Simulation summary

rock salt tin(II) telluride / r²SCAN / volume per atom: 32.4 Å³/atom; vs experiment: volume 31.55 Å³/atom (diffraction)
H2P2ZrO6, two-dimensional crystal / HSE / CBM depth below vacuum: 1.55 eV
AgCu2Al (P4mm), (110) surface, 8.7 Å film / r²SCAN / mean nearest-neighbor separation: 2.523 Å / closest atom–atom distance: 2.463 Å
tetragonal Pt4Pd3Sb (I4/mmm), (100) surface, 7.9 Å thin film / r²SCAN / electronic DOS in a window of about ±0.2 eV centered on the Fermi energy: 1.071 states/eV per atom
orthorhombic La2RhSn4 (Amm2), (010) surface, 11.5 Å thin film / LDA (remark: doubtful: it includes the strain energy of another functional's geometry) / E_surf: 1.26 J/m^2
Ba2HfNbO6 (I4/mmm), Se substituting for O, 1 in 18 / vdW-DF-C09 / electronic DOS in a window of about ±0.4 eV centered on the Fermi energy: 0.251 states/eV per atom
HfVO4 (Pmmm), (001) surface, 10.0 Å film / LDA / electronic DOS in a window of about ±0.2 eV centered on the Fermi energy: 0.311 states/eV per atom / spin polarization around the Fermi energy: 99.99 % / maximum site-projected spin moment: 1.230 μB
tetragonal KCdAs (P4/nmm), (100) surface, 4.5 Å thin film / GGA-PBEsol / E_vac − E_VBM: 2.61 eV